{"compound": "HgGaCl₄", "space_group": "P-1", "system": "at 1 GPa", "method": "HSE06+D3", "a-axis length [Å]": 6.351, "cell parameter along the b axis [Å]": 6.418, "unit-cell edge length c [Å]": 9.197, "crystallographic density D_x [g/cm³]": 4.280, "average nearest-neighbour interatomic distance [Å]": 2.234, "shortest Ga–neighbor distance in the first coordination shell [Å]": 2.153}
{"compound": "Sr₂MgSO₆", "space_group": "Fm-3m", "method": "SevenNet-0 (machine-learned potential)", "v_L (polycrystal) [km/s]": 7.204, "transverse sound velocity v_t of the polycrystalline aggregate [km/s]": 3.980, "Debye characteristic temperature from elastic data [K]": 588.7}
{"compound": "PdPt", "space_group": "Amm2", "system": "with the lattice vectors of NiPt", "method": "DFT-r2SCAN", "calculated band-gap energy [eV]": 0.00}
{"compound": "triclinic Ag₂Mo₂O₇", "method": "GW (G0W0 from r2SCAN)", "calculated band-gap energy [eV]": 3.65, "measured": "band gap = 2.63 eV (diffuse reflectance)"}
{"compound": "In₂Bi₂Se₅", "space_group": "P-3m1", "method": "PET-OMat-S (machine-learned potential)", "remark": "doubtful: it includes the strain energy of another functional's geometry", "formation enthalpy [eV per atom]": -0.40}
{"compound": "Ti₂Ag₃", "space_group": "I4/mmm", "system": "at 10 GPa", "method": "rMS-RPBEl", "N(E) within ~0.2 eV of E_F [states/eV per atom]": 0.647, "near-E_F spin polarization [%]": 6.35, "highest spin moment of any atom [Bohr magnetons]": 0.746}
{"compound": "C₂ClNO", "space_group": "P-1", "method": "HSE06+D3", "remark": "doubtful", "directionally averaged hole effective mass (harmonic mean) [mₑ]": 5.156}
{"compound": "MoSn₂S₅Se", "space_group": "Cm", "method": "r2SCAN+rVV10", "atomic volume [Å^3/atom]": 22.5}
{"compound": "Cd₃S₂Te", "space_group": "P6₃mc", "method": "DFT-r2SCAN", "bulk elastic modulus [GPa]": 52}
{"compound": "Ta₃C₄", "space_group": "Immm", "method": "BEEF-vdW", "remark": "doubtful: the cell's symmetry or starting geometry may have kept it from a lower structure", "N(E) within ~0.2 eV of E_F [states/eV per atom]": 0.391}
{"compound": "CrMoP₂", "space_group": "P-6m2", "system": "P-6m2 chemical order, 19% hetero-pairs", "method": "DFT-r2SCAN", "crystallographic density D_x [g/cm³]": 6.532, "average nearest-neighbour interatomic distance [Å]": 2.363, "a-axis length [Å]": 3.166, "unit-cell edge length c [Å]": 24.59}
{"compound": "TlPbI₃", "space_group": "Pnma", "method": "DFT-PBEsol", "calculated band-gap energy [eV]": 2.11, "measured": "TlPbI3 (Cmcm): band gap = 2.25 eV (single crystal)"}
{"compound": "AlCuF6", "space_group": "R-3", "method": "SevenNet-l3i5 (machine-learned potential)", "bulk elastic modulus [GPa]": 39}
{"compound": "Co₂PtNi₂Al₃", "space_group": "Pmm2", "method": "DFT-PBEsol", "formation enthalpy [eV per atom]": -0.51}
{"compound": "GaSb", "system": "biaxially strained by -0.8% in the (001) plane", "method": "DFT (LDA)", "atomic volume [Å^3/atom]": 27.9}
{"compound": "Pd₅Ni₇", "space_group": "Cmmm", "method": "DFT-HSE06", "remark": "doubtful: the cell isn't fully relaxed", "magnetic moment [μB/atom]": 0.71}